{"compound": "Cu8CrO6", "space_group": "P63cm", "method": "r2SCAN", "net magnetization [μB/atom]": 0.13}
{"compound": "CoNi2Cu2", "space_group": "R3m", "system": "ε_biax = +1.5% in the (0001) plane, all other strains zero", "method": "r2SCAN", "net magnetization [μB/atom]": 0.60}
{"compound": "MnFeNi2P2", "space_group": "Pmn21", "system": "+1% uniaxial strain along [100]", "method": "PBE", "net magnetization [μB/atom]": 0.53}
{"compound": "alpha-iron", "system": "under biaxial strain of -3% in the (001) plane", "observed": "unstrained Fe (bcc, Im-3m): saturation moment per atom 2.2 μB", "method": "PBEsol", "net magnetization [μB/atom]": 2.13}